First-principles data

According to DFT-HSE06, CaNbOsGa (F-43m) has a formation energy of -0.08 eV/atom.

According to DFT-HSE06, MgSc2GeO6 (R-3) (on the lattice of MgY2GeO6) has a calculated band gap of 6.19 eV.

At the B3LYP level, Si3Ge2Sn (I-4m2) shows a calculated band gap of 1.35 eV.

According to vdW-DF-cx+SOC, VRh (Pm-3m) has a net magnetic moment of 0.81 μB/atom.

At the MACE-MPA-0+D3(BJ) (machine-learned potential) level, MgCdZn2Se2S2 (C2) shows a formation energy of -0.87 eV/atom.

At the DFT-HSE06 level, GeS2 (I-42d) (+1.2% biaxial strain in the (110) plane) shows a lattice constant a of 5.735 Å, a lattice constant c of 9.121 Å, a density of 3.028 g/cm³, a mean distance to the nearest neighbour of 2.228 Å, a shortest distance from Ge to its first shell of neighbours of 2.228 Å and a longest distance from Ge to its first shell of neighbours of 2.229 Å. When unstrained GeS2 (I-42d) is measured, a = 5.48, c = 9.143 Å (diffraction). When unstrained GeS2 (phase not stated) is measured, the density is 2.94 g/cm³ (287 K).

According to DFT-r2SCAN, InAl2BN4 (P-42m) (+2.4% uniaxial deformation along [001]) has a lowest optical phonon at the zone centre (negative if imaginary) of 212.3 cm⁻¹, a mean lattice thermal conductivity at 300 K of 37.07 W/(m K), a lattice thermal conductivity across the c axis at 300 K of 39.21 W/(m K), a lattice thermal conductivity along the c axis at 300 K of 32.78 W/(m K) and a mean lattice thermal conductivity at 300 K with a single isotope of each element of 37.34 W/(m K).

According to DFT-HSE06, barium disilicide (P4332) ((001) in-plane biaxial strain of +2.4%, no out-of-plane cell relaxation) has a calculated band gap of 0.36 eV. Measurements on unstrained BaSi2 (orthorhombic BaSi2 type, Pnma) find a band gap of 1.3 eV (300 K, indirect).